According to r²SCAN+rVV10, the BaHgPb(001) surface (C2/m) (18.3 Å thick) has a D(E) averaged from about 0.2 eV below to about 0.2 eV above EF of 0.349 states/eV per atom.

At the r²SCAN level, the Cu₃Ni(111) surface (Pm3̄m) (6.1 Å thick) (remark: doubtful) shows a D(E) averaged from about 0.2 eV below to about 0.2 eV above EF of 0.447 states/eV per atom.

At the rev-vdW-DF2 level, BaAgO2 (Cmcm) shows a D(E) averaged from about 0.2 eV below to about 0.2 eV above EF of 0.167 states/eV per atom.

According to r²SCAN, the LaIrSi₃(100) surface (I4mm) (8.6 Å thick) has a D(E) averaged from about 0.2 eV below to about 0.2 eV above EF of 0.428 states/eV per atom.

According to GGA-PBE, the (001) surface of Co3Se4 (C2/m) (10.7 Å film) has a D(E) averaged from about 0.2 eV below to about 0.2 eV above EF of 0.848 states/eV per atom, a spin polarization around the Fermi energy of -12.29 % and a largest on-site spin moment of 0.939 Bohr magnetons.

At the GGA-PBEsol level, the RuNiSi₄(101) surface (P4/mmm) (12.7 Å thick) (remark: doubtful: the cells may differ in a second way, such as a distortion that only some of them made, so their differences needn't come from the stated change) shows a D(E) averaged from about 0.2 eV below to about 0.2 eV above EF of 0.327 states/eV per atom.

According to GGA-PBE, TiNi₂Al₃ (P3̄m1) has a D(E) averaged from about 0.2 eV below to about 0.2 eV above EF of 0.825 states/eV per atom.

According to GGA-PBE, the (001) surface of Ta4N5 (I4/m) (6.4 Å film) has a D(E) averaged from about 0.2 eV below to about 0.2 eV above EF of 0.324 states/eV per atom.

According to GGA-PBEsol, gallium(III) antimonide (GaSb) (I4̄m2) has a D(E) averaged from about 0.2 eV below to about 0.2 eV above EF of 0.377 states/eV per atom and a mean Fermi speed of 12.36 10⁵ m/s.

At the optB88-vdW level, the D011 nickel trialuminide(010) surface (7.3 Å thick) shows a D(E) averaged from about 0.2 eV below to about 0.2 eV above EF of 0.483 states/eV per atom.

According to GGA-PBE, the ordered W₀.₅Mo₀.₅Si₂(110) surface (Cmme) (5.9 Å thick) has a D(E) averaged from about 0.2 eV below to about 0.2 eV above EF of 0.448 states/eV per atom.

At the LDA level, LaMn₂Si₂ (I4/mmm) shows a D(E) averaged from about 0.2 eV below to about 0.2 eV above EF of 0.622 states/eV per atom, a spin polarization around the Fermi energy of -16.17 % and a largest on-site spin moment of 2.052 Bohr magnetons. When it is measured, the ordered moment is 2.4 μB (for Mn, roughly, the total moment in a canted structure, at 2 K, by neutron diffraction).

According to GGA-PBEsol, the SrScSi₄(100) surface (I4̄m2) (8.4 Å thick) (remark: doubtful) has a D(E) averaged from about 0.2 eV below to about 0.2 eV above EF of 0.428 states/eV per atom.

At the LDA level, the (11-20) surface of WC-type NbN (P-6m2) (5.8 Å film) shows a D(E) averaged from about 0.2 eV below to about 0.2 eV above EF of 0.589 states/eV per atom.

According to r²SCAN, the HfNi₂Si₂(100) surface (I4/mmm) (5.6 Å thick) has a D(E) averaged from about 0.2 eV below to about 0.2 eV above EF of 0.688 states/eV per atom.

According to GGA-PBE, the Fe₂PtNi₉(0001) surface (P3̄m1) (6.2 Å thick) has a D(E) averaged from about 0.2 eV below to about 0.2 eV above EF of 1.246 states/eV per atom and a largest on-site spin moment of 3.082 Bohr magnetons.

According to GGA-PBEsol, the PtNiSi₂(100) surface (Pmn2₁) (3.5 Å thick) has a D(E) averaged from about 0.2 eV below to about 0.2 eV above EF of 0.716 states/eV per atom.

At the GGA-PBE level, NiTi₂ (Fm3̄m) shows a D(E) averaged from about 0.2 eV below to about 0.2 eV above EF of 1.739 states/eV per atom.

At the r²SCAN level, the (001) surface of TiPt8 (I4/mmm) (7.9 Å film) shows a D(E) averaged from about 0.2 eV below to about 0.2 eV above EF of 0.940 states/eV per atom.

According to GGA-PBE, RuCoAl4 (R-3m) has a D(E) averaged from about 0.2 eV below to about 0.2 eV above EF of 0.521 states/eV per atom.

At the GGA-PBE level, the GeSi₃C₃Sn(112̄0) surface (P3m1) (6.8 Å thick) shows a D(E) averaged from about 0.2 eV below to about 0.2 eV above EF of 0.181 states/eV per atom.

At the RPBE level, the Au₃Bi(100) surface (Pmmn) (7.0 Å thick) shows a D(E) averaged from about 0.2 eV below to about 0.2 eV above EF of 0.439 states/eV per atom.

At the r²SCAN level, the (11-20) surface of AgAlTe2 (R-3m) (6.1 Å film) shows a D(E) averaged from about 0.2 eV below to about 0.2 eV above EF of 0.233 states/eV per atom.

At the GGA-PBE level, the FeCoMnNi(110) surface (P4mm) (8.2 Å thick) shows a D(E) averaged from about 0.2 eV below to about 0.2 eV above EF of 0.710 states/eV per atom, a spin polarization around the Fermi energy of -38.85 % and a largest on-site spin moment of 3.594 Bohr magnetons.